Computed values

Within PET-OMat-S (machine-learned potential), orthorhombic ZrGe$_2$SiO$_8$ (No. 35) is found to have a lowest ω$_{opt}$(Γ) (< 0 if imaginary) of 55.43 1/cm. In the lab, Fe (Im-3m) shows a volume of 11.78 Å³/atom (298 K, diffraction). Within DFT (LDA), bcc Fe (Im-3m) is found to have a cell volume per atom of 10.6 Å³ per atom.